First-principles data

Q: What does HLE17 give for MgAs<sub>2</sub> (space group I4<sub>1</sub>22)?
A: The theoretical E<sub>g</sub>^dir is 1.524 eV.

Task: estimate the WC result for tetragonal Cu2 La1 O2 Sc1 Te2 (space group #99).
Answer: theoretical E<sub>g</sub>^dir 1.017 eV

Task: estimate the SCAN result for Sr4CdHgP2As2 (space group Pm).
Answer: theoretical E<sub>g</sub>^dir 0.328 eV

Task: estimate the PBEsol+D3 result for InAl2BN4 (space group P-42m) (at 2.5 GPa).
Answer: theoretical bandgap energy 2.17 eV

Q: What does hybrid DFT (HSE06) give for AgNiP (space group P4/nmm) (constrained to the MgNiP lattice)?
A: The electronic DOS in a window of about ±0.2 eV centered on the Fermi energy is 0.505 states/eV per atom.

Q: What does hybrid DFT (HSE06) give for MgScInZn (space group Pmmm) (remark: without LO-TO splitting)?
A: The maximum zone-center phonon frequency (no LO-TO splitting) is 267 cm-1.

Task: estimate the DFT (PBEsol) result for MgGa<sub>2</sub>GeN<sub>4</sub> (space group I-42m) (ε_[001] = -1.5%, uniaxial) (remark: without LO-TO splitting).
Answer: maximum zone-center phonon frequency (no LO-TO splitting) 711 cm-1

Task: estimate the hybrid DFT (HSE06) result for Sb<sub>3</sub>AlP<sub>3</sub>As (space group Amm2) (remark: doubtful: it includes the strain energy of another functional's geometry).
Answer: ΔE<sub>f</sub> 0.07 eV/atom

Task: estimate the LDA+SOC result for MnRh<sub>2</sub>Ga (space group Fm-3m) (ε_[001] = -1.5%, uniaxial).
Answer: theoretical bandgap energy 0.00 eV

Task: estimate the PET-MAD-S 1.6 (machine-learned potential) result for GeNb<sub>3</sub>C<sub>3</sub>Sn (space group Amm2).
Answer: V/N 17.1 Å3/atom

Q: What does HISS give for NaCaYF<sub>6</sub> (space group P3)?
A: The theoretical bandgap energy is 11.11 eV.

Q: What does optB88-vdW give for L12 zirconium trialuminide?
A: The V/N is 17.3 Å3/atom.
In experiments on ZrAl3 (I4/mmm), the volume is 17.26 Å³/atom (diffraction).

Q: What does optB88-vdW give for RbAg<sub>2</sub>AuS<sub>2</sub> (space group C2/m) (biaxial ε<sub>∥</sub> = -1.6%, (010) plane) (remark: doubtful: it relaxed to a cell whose proportions differ from the given one's by over 8%)?
A: The theoretical E<sub>g</sub>^dir is 2.119 eV.

Q: What does hybrid DFT (HSE06) give for Fr<sub>2</sub>Na<sub>3</sub>Br<sub>2</sub>Cl<sub>3</sub> (space group Cm)?
A: The theoretical bandgap energy is 5.27 eV.

Task: estimate the PET-OMAD-S (machine-learned potential) result for Na<sub>2</sub>CdPbS<sub>2</sub>Se<sub>2</sub> (space group Fmm2).
Answer: V/N 29.2 Å3/atom

Q: What does hybrid DFT (HSE06) give for SnPbGe2Si8 (space group P1) (+2.4% biaxial strain in the (010) plane)?
A: The V/N is 23.7 Å3/atom.